Computed values

AuTlI$_{2}$ (space group No. 12), uniaxial ε_[001] = +1%, ε$_{⊥}$ = 0
functional: DD-r2SCANH
theoretical minimum direct band gap: 3.588 eV

Ba2CN2BrI (space group Cm)
functional: HSE06
theoretical minimum direct band gap: 5.145 eV

Al$_{2}$Au$_{2}$SSe$_{3}$ (space group No. 5)
functional: r2SCAN50
theoretical minimum direct band gap: 5.146 eV

Mg$_{4}$SeTe$_{3}$ (space group No. 160), (0001) biaxial strain, ε = -0.8%
functional: GW (G0W0@r2SCAN)
theoretical minimum direct band gap: 3.479 eV

KAu2PSe4 (space group I222), at 3 GPa
functional: GW (G0W0@r2SCAN)
theoretical minimum direct band gap: 1.377 eV

B3PAsSb (space group Cm), -1.6% uniaxial strain along [100]
functional: DD-RSH-CAM
theoretical minimum direct band gap: 1.641 eV

HgCd4SeTe4 (space group R3m), +1.5% biaxial strain in the (0001) plane, other dimensions held
functional: HSE06
theoretical minimum direct band gap: 0.739 eV

NbTaIn$_{2}$O$_{8}$ (space group No. 3), (010) biaxial strain, ε = +1.5%
functional: LDA
theoretical minimum direct band gap: 3.363 eV

KF (space group Fm-3m), +0.8% biaxial strain in the (111) plane
functional: HSE06
theoretical minimum direct band gap: 8.026 eV
strain energy per atom: 0.265 meV atom⁻¹
average in-plane stress (tensile positive): 0.411 GPa
lab value: unstrained KF (Fm-3m): band gap 10.8 eV

BaAgAuF6 (space group C2), +2.25% shear strain between [001] and [010]
functional: HSE06
theoretical minimum direct band gap: 2.731 eV
strain energy per atom: -0.044 meV atom⁻¹
τ: -0.017 GPa

Mg$_{2}$STe (space group No. 160), +4.5% equibiaxial strain in (0001), other strain components zero
functional: HSE06
theoretical minimum direct band gap: 2.316 eV

CdCa$_{2}$IBr$_{5}$ (space group No. 8), uniaxially strained by +1.2% along [010]
functional: HLE17
theoretical minimum direct band gap: 3.606 eV

Zn$_{4}$CdS$_{3}$Te$_{2}$ (space group No. 160), at a pressure of 2 GPa
functional: GW (G0W0@r2SCAN)
theoretical minimum direct band gap: 1.530 eV

Ruddlesden–Popper Ti$_{2}$Sr$_{3}$O$_{7}$, [100], [001] shear strain component = +2.25%
functional: RS-DDH
theoretical minimum direct band gap: 4.062 eV

Ba3CaTe4 (space group P4/mmm)
functional: r2SCAN
theoretical minimum direct band gap: 1.900 eV

AlGa$_{2}$PAs$_{2}$ (space group No. 119), +1.6% equibiaxial strain in (001), other strain components zero
functional: PBEsol
theoretical minimum direct band gap: 1.004 eV